First-principles data

compound & symmetry & case & expt. & method & result \\
\hline
NbTa$_{3}$C$_{3}$Si & Immm, #71 & - & - & DFT (PBE) & average DOS within approximately ±0.2 eV of the Fermi level 0.449 states/eV per atom \\
AlFeLa$_{2}$O$_{6}$ & Fm$\bar{3}$m, #225 & - & - & MACE-MPA-0 (machine-learned potential) & bulk modulus B 163 GPa \\
KNaVF6 & F-43m & - & - & DFT (PBE) & average DOS within approximately ±0.2 eV of the Fermi level 0.821 states/eV per atom; spin polarization near E$_{F}$ 100 %; largest local spin magnetic moment μ$_{spin}$ 0.961 Bohr magnetons \\
AuTe2I & Pmma & +1% uniaxial strain along [001] & AuTe2I (Pmma): a = 12.579, b = 4.056, c = 4.741 Å (diffraction, on the paper's own axes) & DFT (r2SCAN) & unit-cell edge length a 12.90 angstrom; unit-cell parameter b 4.088 angstrom; c-axis length 4.854 angstrom; D$_{calc}$ 7.510 g/cm3; mean nearest-neighbour distance 2.889 angstrom; shortest bond length from Au to its first coordination sphere 2.714 angstrom \\
CuPd$_{3}$ & Pmmm, #47 & - & - & DFT (PBEsol) & lowest zone-centre optic mode frequency (negative when imaginary) 91.15 1/cm \\
Ni$_{2}$CoSi$_{6}$ & Immm, #71 & - & - & DFT (LDA) & average DOS within approximately ±0.2 eV of the Fermi level 0.151 states/eV per atom \\
ZrO2 & P42/nmc & - & a = 5.11 Å (tetragonal, face-centred fluorite-type cell), density 6.09 g/cm³ (tetragonal, ceramic, Y2O3-stabilised) & DFT (LDA) & unit-cell edge length a 3.556 angstrom; c-axis length 5.109 angstrom; D$_{calc}$ 6.334 g/cm3 \\
FeB-type titanium monosilicide & Pnma, #62 & -3.6% uniaxial strain along [010] & unstrained TiSi (Pnma): band gap 0 eV (metallic, no gap) & WC & calculated energy gap 0.00 eV \\
ReHfBa$_{2}$O$_{6}$ & P4/mmm, #123 & +2.25% shear strain between [110] and [001] & - & DFT (PBEsol) & calculated energy gap 0.00 eV \\
BePbS$_{2}$ & P$\bar{6}$m2, #187 & - & - & r2SCAN+rVV10 & hole eff. mass (directional harmonic avg.) 1.159 m_e \\
low cristobalite (silica) & - & - & SiO2 (phase not stated): band gap 9.0 eV (300 K) & DFT (LDA) & calculated energy gap 5.32 eV \\
Pb2ZrSnO6 & P4/mmm & on the lattice of Pb2TiSnO6 & - & r2SCANh & calculated energy gap 3.64 eV \\